Ni2ZnP in Pnma by r2SCAN meta-GGA → volume 11.9 Å³ per atom
SrInBi2 in P4/nmm by r²SCAN+rVV10 → volume 31.8 Å³ per atom
InMoO3 in P2_1/m by r²SCAN+U+rVV10 → volume 14.3 Å³ per atom
Sm2CoGa8 in P4/mmm by DFT (PBEsol) → volume 17.9 Å³ per atom
Sc3TlO in Pm-3m by r²SCAN+rVV10 → volume 17.3 Å³ per atom
NbMo2Re in F-43m by r2SCAN meta-GGA → volume 15.9 Å³ per atom
Pt5S4 in P21/c by r2SCAN meta-GGA → volume 16.9 Å³ per atom
Mg5Zn2 in Ibam by r2SCAN meta-GGA → volume 19.7 Å³ per atom
monoclinic gallium oxide, NM calculation by r2SCAN meta-GGA → volume 10.5 Å³ per atom [experiment: Ga2O3 (C2/m): volume = 10.44 Å³/atom (273 K, diffraction)]
ScHf2Sn in Cmcm by r²SCAN+rVV10 → volume 21.6 Å³ per atom
Zr5BN4 in Cmcm by r2SCAN meta-GGA → volume 12.4 Å³ per atom
Ag2HgSnTeSe3 in Cm by r²SCAN+rVV10 → volume 28.8 Å³ per atom